Simulation summary

According to r2SCAN0+SOC, MgSnO3 (Pnma) has a volume of 10.7 Å³ per atom.
According to HSE, L12 Mn3Ge (+2.4% uniaxial strain along [001]) (remark: doubtful) has a volume of 17.0 Å³ per atom.
At the MACE-MPA-0 (machine-learned potential) level, CaMg2P2 (#164) shows a volume of 21.5 Å³ per atom.
At the SevenNet-l3i5 (machine-learned potential) level, Fe2AlGaGe2 (#99) shows a volume of 14.6 Å³ per atom.
At the rigid-ion Morse (force field) level, MgZn3O4 (#115) (+3% biaxial strain in the (001) plane) shows a volume of 11.8 Å³ per atom.
According to GGA-PBEsol, Ta3Sn (Pm-3n) (-1.2% biaxial strain in the (001) plane) has a volume of 18.0 Å³ per atom. In the lab, unstrained Ta3Sn (Pm-3n) shows a volume of 18.36 Å³/atom (diffraction).
According to SevenNet-0 (machine-learned potential), tetragonal BaMoO4 (+0.8% uniaxial strain along [100]) has a volume of 17.6 Å³ per atom. In experiments on unstrained BaMoO4 (I41/a), the volume is 16.67 Å³/atom (298 K, diffraction).
At the GGA-PBEsol level, FePt5 (#65) shows a volume of 14.6 Å³ per atom.
According to HSE12, SnTaGe2 (Pmc21) has a volume of 21.9 Å³ per atom.
At the GGA-PBEsol level, Ra2AuInO4 (P4/mmm) (+1.5% biaxial strain in the (110) plane) shows a volume of 19.1 Å³ per atom.
According to r2SCAN+rVV10, HfMo2O8 (#164) (-1.2% biaxial strain in the (0001) plane) (remark: doubtful: it relaxed to a cell whose proportions differ from the given one's by over 8%) has a volume of 15.4 Å³ per atom.
According to r2SCAN+SOC, Ag3BiTe4 (#121) has a volume of 34.1 Å³ per atom.
According to SCAN, wurtzite GaN (P63mc) (+2.4% uniaxial strain along [11-20]) has a volume of 11.5 Å³ per atom. In the lab, unstrained GaN (P63mc) shows a volume of 11.52 Å³/atom (diffraction).
At the r²SCAN level, Cs2Li2Cd2TeSe3 (#5) shows a volume of 30.3 Å³ per atom.
According to r²SCAN, Zr2InN (P63/mmc) (-0.75% uniaxial strain along [0001]) has a volume of 17.4 Å³ per atom.
At the GGA-PBEsol level, SrO2 (#63) shows a volume of 17.0 Å³ per atom. Experimentally, SrO2 (I4/mmm) has a volume of 13.76 Å³/atom (diffraction).
According to HISS, W3Ge (#123) has a volume of 15.3 Å³ per atom.
At the vdW-DF2 level, InPO4 (F-43m) shows a volume of 24.1 Å³ per atom. In experiments on InPO4 (Cmcm), the volume is 11.75 Å³/atom (diffraction).
According to PET-MAD-S 1.6 (machine-learned potential), Ba3SnS4 (Pmm2) (at 6 GPa) has a volume of 27.0 Å³ per atom.
According to PET-OMat-S (machine-learned potential), Ba2CuAl (#160) has a volume of 40.5 Å³ per atom.
According to rVV10, In2Bi2Se5 (P-3m1) has a volume of 28.4 Å³ per atom.
According to HISS+SOC, In2Al2N3As (Cm) has a volume of 15.2 Å³ per atom.
According to GGA-PBEsol, Zr4RuCu (#65) (-0.5% biaxial strain in the (100) plane) has a volume of 18.5 Å³ per atom.
At the GFN1-xTB (tight binding) level, Sn3Ge2Si3 (#156) (at 1.5 GPa) shows a volume of 25.7 Å³ per atom.
At the r²SCAN level, V2MoO8 (#35) shows a volume of 13.1 Å³ per atom. Experiment gives it a volume of 13.18 Å³/atom (diffraction).
At the LDA level, GeZr2S3Se3 (#156) (-0.75% biaxial strain in the (10-10) plane) shows a volume of 21.1 Å³ per atom.
At the PET-OMAD-S (machine-learned potential) level, CdHg5Se3Te3 (P3m1) shows a volume of 31.6 Å³ per atom.
At the r²SCAN level, Ga2Al2As3Bi (#42) shows a volume of 24.9 Å³ per atom.
At the HSE level, YGe3 (Cmcm) (+2.4% biaxial strain in the (010) plane) shows a volume of 21.2 Å³ per atom.
At the r²SCAN level, Ag2SiTe3 (Cm) shows a volume of 30.5 Å³ per atom.
At the GGA-PBEsol level, TiWVC3 (#156) (-0.5% biaxial strain in the (10-10) plane) shows a volume of 9.5 Å³ per atom.
At the MACE-MPA-0+D3(BJ) (machine-learned potential) level, YBr3 (C2/m) shows a volume of 34.6 Å³ per atom.